{"formula": "Cu2Sn2Y", "sg": "No. 129", "case": "+1% biaxial strain parallel to (001)", "xc": "HSE06", "remark": "doubtful", "density of states within about 0.2 eV of the Fermi level [states/eV per atom]": 0.255}
{"formula": "2H-CuO2Y", "xc": "MN15-L", "remark": "doubtful", "hole mass (harmonic mean over directions) [m_e]": 3.994}
{"formula": "GeTi5", "sg": "No. 189", "xc": "HSE06", "theoretical band gap [eV]": 0.00}
{"formula": "Mg3SeTe2", "sg": "No. 119", "xc": "PBEsol", "shear modulus (Hill average) [GPa]": 12.49, "Young's modulus (Hill average) [GPa]": 33.92, "elastic constant C11 [GPa]": 61.05, "elastic constant C12 [GPa]": 24.86, "elastic constant C13 [GPa]": 34.90}
{"formula": "Al5As4InP2", "sg": "No. 8", "xc": "GW (G0W0 from PBEsol)", "theoretical smallest direct gap [eV]": 2.080}
{"formula": "Am2O2BrCl", "sg": "P4mm", "case": "+3% biaxial strain in the (100) plane", "xc": "PBEsol", "remark": "doubtful", "density of states within about 0.2 eV of the Fermi level [states/eV per atom]": 1.643, "spin polarisation near the Fermi level [%]": 100}
{"formula": "F4Ge", "sg": "No. 217", "xc": "AK13", "theoretical smallest direct gap [eV]": 8.061}
{"formula": "C4H8I4Sn", "sg": "No. 114", "case": "+1.5% biaxial strain parallel to (110)", "xc": "DD-r2SCANH", "theoretical band gap [eV]": 5.65}
{"formula": "Ba3CaIr4Ta4", "sg": "No. 107", "case": "uniaxially strained by +0.8% along [100]", "xc": "r2SCAN", "lattice constant c [Å]": 15.55, "density [g/cm³]": 10.05, "mean distance to the nearest neighbour [Å]": 2.883, "shortest distance from Ta to its first shell of neighbours [Å]": 2.564, "longest distance from Ta to its first shell of neighbours [Å]": 2.589, "mean transverse strain [%]": -0.391}
{"formula": "C8H6Se2", "sg": "No. 14", "xc": "HSE06+D3(BJ)", "remark": "without LO-TO splitting", "highest zone-center phonon [cm-1]": 3261}
{"formula": "low cristobalite (O2Si)", "case": "strained +1.5% in shear between [001] and [110]", "expt.": "unstrained O2Si (P42/mnm): optical gap = 8.75 eV (single crystal, 290 K, optical absorption threshold)", "xc": "DD-RSH-CAM", "theoretical smallest direct gap [eV]": 10.83}
{"formula": "GaAl4BAs6", "sg": "P3m1", "xc": "revPBE0", "volume [Å³/atom]": 21.5}
{"formula": "C5H5NO3", "sg": "No. 62", "xc": "rev-vdW-DF2", "theoretical smallest direct gap [eV]": 3.899}
{"formula": "C4CoHgN4Se4", "sg": "No. 82", "expt.": "volume = 21.00 Å³/atom (213 K, diffraction)", "xc": "r2SCAN", "remark": "doubtful: it relaxed to a cell whose proportions differ from the given one's by over 8%", "volume [Å³/atom]": 22.1}
{"formula": "Ca3NP2Y", "sg": "No. 71", "xc": "r2SCAN+rVV10", "electron effective mass [m_e]": 0.29}
{"formula": "C4H5BrClN3", "sg": "P-1", "case": "at 1 GPa", "xc": "HSE06+D3(BJ)", "remark": "doubtful", "electron effective mass [m_e]": 3.38}
{"formula": "GeS2Se2Sn", "sg": "No. 8", "xc": "r2SCAN", "remark": "doubtful: it includes the strain energy of another functional's geometry", "formation energy [eV/atom]": -0.31}
{"formula": "SSn3", "sg": "No. 25", "case": "+1% biaxial strain parallel to (001)", "xc": "MVS", "remark": "doubtful: the k-mesh, or the interpolation on it, may be too coarse", "density of states within about 0.2 eV of the Fermi level [states/eV per atom]": 0.309, "mean Fermi velocity [10⁵ m/s]": 8.200}
{"formula": "Ag2Cu3Rh", "sg": "No. 156", "xc": "WC", "remark": "doubtful: it includes the strain energy of another functional's geometry", "formation energy [eV/atom]": 0.14}
{"formula": "Cu2Ga2S5Zn", "sg": "No. 8", "xc": "SG4", "remark": "doubtful: it includes the strain energy of another functional's geometry", "formation energy [eV/atom]": -0.58}
{"formula": "N2SiSnTi4", "sg": "No. 187", "xc": "r2SCAN+SOC", "density of states within about 0.2 eV of the Fermi level [states/eV per atom]": 0.543}
{"formula": "Se6Ti2W", "sg": "No. 12", "xc": "rev-vdW-DF2", "density of states within about 0.2 eV of the Fermi level [states/eV per atom]": 0.588}
{"formula": "KSeO4", "sg": "P-1", "xc": "RS-DDH", "theoretical band gap [eV]": 7.51}
{"formula": "CdIrRh6", "sg": "No. 123", "xc": "PET-OMAD-S (machine-learned potential)", "formation energy [eV/atom]": 0.01}